Computed values

PBEsol run on K3CoF6 (potassium hexafluorocobaltate(III)) (Fm-3m), +1.5% biaxial strain in the (001) plane finished: density of states within about 0.2 eV of the Fermi level = 0.737 states/eV per atom, spin polarisation near the Fermi level = -99.97 %, largest spin moment on one atom = 3.102 μB, energy relative to the unstrained cell = 1.056 meV/atom, mean in-plane stress, positive in tension = 1.215 GPa
PBEsol run on CeRhCd2In3 (P-4m2), +3% biaxial strain in the (100) plane finished: density of states within about 0.2 eV of the Fermi level = 1.355 states/eV per atom, spin polarisation near the Fermi level = 57.58 %, largest spin moment on one atom = 0.553 μB, energy relative to the unstrained cell = 16.72 meV/atom, mean in-plane stress, positive in tension = 3.893 GPa
SevenNet-l3i5+D3(BJ) (machine-learned potential) run on Mg2PI (R3m) finished: lowest optical phonon at the zone centre (negative if imaginary) = 24.27 cm⁻¹
PBEsol run on ordered MgGe0.5Si0.5N2 (Pc) finished: shortest distance from N to its first shell of neighbours = 1.745 Å, longest distance from N to its first shell of neighbours = 2.113 Å
r2SCAN run on LiCrS2 (C2/m), -0.5% uniaxial strain along [001] finished: largest spin moment on one atom = 2.869 μB [lab value: unstrained LiCrS2 (phase not stated): ordered moment = 2.26 μB (for Cr, 4.2 K)]
EAM (force field) run on hexagonal Mg2Ni (P6222), -1% uniaxial strain along [0001] (remark: doubtful: it relaxed to a cell whose proportions differ from the given one's by over 8%) finished: energy relative to the unstrained cell = 0.324 meV/atom, uniaxial stress, positive in tension = -0.536 GPa
r2SCAN run on Al (aluminum) finished: volume = 16 Å³ per atom [lab value: volume = 16.60 Å³/atom (diffraction)]
PBEsol run on ordered CuBr0.5I0.5 (R3m) finished: volume = 24 Å³ per atom
MACE-MPA-0 (machine-learned potential) run on InGa4P4Sb (R3m) finished: shear modulus (Hill average) = 32.79 GPa, Young's modulus (Hill average) = 84.46 GPa, elastic constant C11 = 109.3 GPa, elastic constant C12 = 40.76 GPa, elastic constant C13 = 42.34 GPa, elastic constant C33 = 129.2 GPa
PBEsol run on RuCo4Ni2 (Cm) finished: lattice constant a = 10.81 Å, lattice constant b = 2.483 Å, lattice constant c = 6.090 Å, density = 9.943 g/cm³, mean distance to the nearest neighbour = 2.432 Å, β of the conventional cell = 111.9 °
PBE run on AgAl3 (P4/mmm) (remark: doubtful) finished: mean Fermi velocity = 10.95 10⁵ m/s
rev-vdW-DF2 run on CrNbS2Se2 (P2/m), +2.4% uniaxial strain along [010], other dimensions held finished: density of states within about 0.2 eV of the Fermi level = 0.444 states/eV per atom, spin polarisation near the Fermi level = 22.06 %, largest spin moment on one atom = 2.470 μB, energy relative to the unstrained cell = 4.074 meV/atom, uniaxial stress, positive in tension = 2.827 GPa
PBE run on Pr2Fe15Ga2C3 (R-3m) finished: volume = 13 Å³ per atom
PBE run on HfNiGeSi (Pm) finished: volume = 16 Å³ per atom
optB86b-vdW run on CoPtAl2 (P4/mmm), +2% biaxial strain in the (001) plane finished: net moment = 0.2 μB per atom
PBEsol run on LaYS3 (lanthanum yttrium sulfide) (P3m1) (remark: doubtful) finished: mean electron mass = 0.62 electron masses